Ta2W4Nb in #166 by PET-OMat-S (machine-learned potential) → bulk modulus 243 GPa
ScRhFeCd in F-43m by LDA → bulk modulus 154 GPa
NbPtAl2 in #123 by PBEsol (remark: without LO-TO splitting) → top optical phonon 343 cm-1
Cu2GeS3 in Imm2, +1.2% uniaxial strain along [001] by r²SCAN → longest distance from Cu to its first shell of neighbours 2.303 Å, mean transverse strain -0.448 %
2H-cuprous aluminate in #194, (10-10) plane strained biaxially by -0.8% by rigid-ion Morse (force field) → volume 9.7 Å³/atom; vs lab value: unstrained CuAlO2 (P63/mmc): volume 9.99 Å³/atom (diffraction)
Hf2N2S in #164 by PBE0 → calculated smallest direct gap 3.721 eV
Ti2HfNbRu4 in P4/mmm by HSE06 → energy of formation -0.82 eV/atom
In3Ga2AlSb6 in #156 by PBEsol → bulk modulus 46 GPa